{"formula": "RuAsS", "sg": "#4", "xc": "r²SCAN+rVV10", "volume per atom [Å³/atom]": 16.4}
{"formula": "ZnAlON", "sg": "Pmc21", "xc": "hybrid DFT (HSE06)", "calculated band-gap energy [eV]": 3.48}
{"formula": "Hf36F", "sg": "#164", "case": "spin-paired calculation", "xc": "DFT (r2SCAN)", "volume per atom [Å³/atom]": 21.9}
{"formula": "monoclinic Rb2KYF6", "xc": "r²SCAN+U, at the ground state's structure", "Ce(III) 5d level depth below EC (est.) [eV]": 0.39}
{"formula": "alpha-dipotassium tetrabromozincate", "xc": "hybrid DFT (HSE06)", "calculated direct band gap [eV]": 4.95, "calculated Eg (with SOC) [eV]": 4.86}
{"formula": "Mn3TeO6", "sg": "R-3", "xc": "r²SCANh", "volume per atom [Å³/atom]": 12.0, "experiment": "volume = 12.11 Å³/atom (293 K, diffraction)"}
{"formula": "RbBS2", "sg": "R-3c", "xc": "r²SCAN+rVV10", "modulus of rigidity (G) [GPa]": 5, "Young's modulus of elasticity [GPa]": 14}
{"formula": "Na2ZnSnO4", "sg": "#10", "xc": "hybrid DFT (HSE06)", "calculated direct band gap [eV]": 3.46, "calculated Eg (with SOC) [eV]": 3.44}
{"formula": "BaPdGe2", "sg": "#63", "xc": "r²SCAN+rVV10", "modulus of rigidity (G) [GPa]": 31, "Young's modulus of elasticity [GPa]": 82}
{"formula": "ScRuSi (10-10) surface", "sg": "#189", "xc": "DFT (r2SCAN)", "vacuum work function [eV]": 3.94}
{"formula": "perovskite lanthanum lutetium oxide", "xc": "DFT (r2SCAN)", "crystallographic density Dx [g/cm³]": 8.21, "formation energy with respect to competing phases [meV/atom]": -12, "E_coh [eV atom⁻¹]": 7.14}
{"formula": "K3BS3", "sg": "#14", "xc": "r²SCAN+rVV10", "modulus of rigidity (G) [GPa]": 10, "Young's modulus of elasticity [GPa]": 25}
{"formula": "HfZr2Ge2 (100) surface", "sg": "#127", "xc": "r²SCAN+rVV10", "vacuum work function [eV]": 3.77}
{"formula": "Hg2Cd3SeS4", "sg": "I-4m2", "case": "(001) surface", "xc": "DFT (r2SCAN)", "surface formation energy [J/m^2]": 0.16}
{"formula": "Ag2BeSnTe4", "sg": "#82", "xc": "the study of doping limits (r²SCAN+rVV10, against HSE06's band edges)", "Fermi-level limit for hole doping, measured upward from the top of the valence band [eV]": -0.12, "EC − EF at the n-type doping limit [eV]": 0.373}
{"formula": "Cu2HgSiTe3S (010) surface", "sg": "#8", "xc": "DFT (r2SCAN)", "remark": "on (010), next to Cu", "r2SCAN H2(g) dissociative chemisorption barrier [eV]": 0.728, "transition-state (TS) energy for H2 splitting at the r2SCAN level [eV]": 0.73}
{"formula": "AcVO3", "sg": "Imma", "xc": "r²SCAN+U", "net magnetic moment μ [μB/atom]": 0.00}
{"formula": "La2HfO5", "sg": "#62", "xc": "the study of doping limits (r²SCAN, against HSE06's band edges)", "EC − EF at the n-type doping limit [eV]": 0.43, "Fermi-level limit for hole doping, measured upward from the top of the valence band [eV]": 1.19}
{"formula": "lead hafnium oxide", "sg": "#38", "xc": "hybrid DFT (HSE06)", "calculated band-gap energy [eV]": 3.68, "experiment": "PbHfO3 (perovskite, Pbam): band gap = 3.4 eV (optical measurement)"}
{"formula": "Nb8W2Mo", "sg": "#12", "xc": "DFT (r2SCAN)", "volume per atom [Å³/atom]": 17.3}
{"formula": "Pd5Au7", "sg": "#12", "xc": "r²SCAN+rVV10", "incompressibility [GPa]": 180}
{"formula": "BaBi2S4", "sg": "#174", "xc": "r²SCAN+rVV10", "volume per atom [Å³/atom]": 26.9}
{"formula": "Sc2V3O8", "sg": "#12", "case": "v_Sc×", "xc": "DFT (r2SCAN)", "total magnetic moment change ΔM upon vacancy formation [Bohr magnetons]": 1}
{"formula": "Sc6N5", "sg": "#12", "xc": "DFT (LDA)", "formation energy [eV atom⁻¹]": -2.14}